DFT results

Task: estimate the LDA result for perovskite-type YRh3B (Pm-3m, cubic).
Answer: heat of formation -0.78 eV per atom

Task: estimate the PBEsol result for alpha-CaF2 (at 2 GPa).
Answer: V/N 13.0 A^3/atom
Measurements on CaF2 (Fm-3m) at ambient pressure find a volume of 13.58 Å³/atom (diffraction).

Task: estimate the PBEsol result for B2 TiRu (Pm-3m).
Answer: Θ_D (elastic) 500.6 K

Task: estimate the PBEsol result for Ca4Te3Se (Pm-3m).
Answer: static dielectric constant 14.8

Q: What does PBEsol give for NaCl-type CsF?
A: The Voigt–Reuss–Hill shear modulus is 10.95 GPa, the Hill-averaged Young's modulus is 28.81 GPa, the elastic stiffness coefficient c11 is 50.32 GPa, the elastic stiffness coefficient c12 is 13.79 GPa, the elastic stiffness coefficient c44 is 7.68 GPa and the Hill-averaged Poisson ratio is 0.315.
Experiment gives CsF (Fm-3m) a shear modulus of 9.61 GPa (NaCl structure, polycrystal, 298 K, Voigt-Reuss-Hill average of single-crystal constants, from single-crystal elastic constants), a Young's modulus of 25.41 GPa (NaCl structure, polycrystal, 298 K, Voigt-Reuss-Hill average of single-crystal constants, from single-crystal elastic constants), a C11 of 44.06 GPa (NaCl structure), a C12 of 12.45 GPa (300 K), a C44 of 7.58 GPa (rocksalt) and a Poisson's ratio of 0.323 (NaCl structure, polycrystal, 298 K, Voigt-Reuss-Hill average of single-crystal constants, from single-crystal elastic constants).

Task: estimate the LDA result for Ag2AlInTe4 (I-4).
Answer: polycrystalline longitudinal elastic wave velocity v_l 3.578 km/s, S-wave velocity of the polycrystalline material 1.696 km/s and Θ_D (elastic) 181.7 K

Q: What does PBEsol give for AgHF2 (R-3m, rhombohedral)?
A: The bulk elastic modulus is 46 GPa.

Q: What does LDA give for tetragonal HfH2 (+0.8% biaxial strain in the (001) plane)?
A: The V/N is 8.3 A^3/atom.
When unstrained HfH2 (I4/mmm) is measured, the volume is 8.79 Å³/atom (diffraction).

Q: What does LDA give for ScAlN2 (P-4m2) (-0.75% biaxial strain in the (100) plane)?
A: The calculated smallest valence-to-conduction band gap at the same k-point is 2.792 eV.

Q: What does r2SCAN give for CoRuAl2 (P4/mmm, tetragonal) (1 + 1 superlattice)?
A: The heat of formation is -0.62 eV per atom.

Task: estimate the LDA result for antifluorite Mg2Sn (Fm-3m, cubic).
Answer: heat of formation -0.23 eV per atom
Experiment gives it a formation enthalpy of -78.4 kJ/mol, or -0.271 eV/atom.

Task: estimate the HSE06 result for AlBNP (P3m1, trigonal) (at 4 GPa).
Answer: calculated smallest valence-to-conduction band gap at the same k-point 2.380 eV

Task: estimate the HSE06@PBE result for zircon-type YAsO4.
Answer: calculated smallest valence-to-conduction band gap at the same k-point 5.841 eV

Q: What does PBEsol give for V3HfCN3 (P4mm)?
A: The V/N is 9.5 A^3/atom.

Q: What does PBEsol give for InGaN2 (R3m, rhombohedral) (+1.2% uniaxial strain along [0001])?
A: The unit-cell edge length a is 3.341 Å, the c-axis lattice parameter is 16.75 Å, the ρ_calc is 6.541 g/cc, the mean nearest-neighbour distance is 1.998 Å, the shortest In–X distance (X in the first shell) is 2.111 Å and the first-shell In bond distance (max.) is 2.180 Å.

Q: What does PBEsol give for zincblende AlP (+0.8% uniaxial strain along [001])?
A: The Hill-averaged Poisson ratio is 0.273, the polycrystalline longitudinal elastic wave velocity v_l is 7.918 km/s, the S-wave velocity of the polycrystalline material is 4.424 km/s and the Θ_D (elastic) is 535.9 K.
As measured, unstrained AlP (F-43m) has a Debye temperature of 687 K (300 K).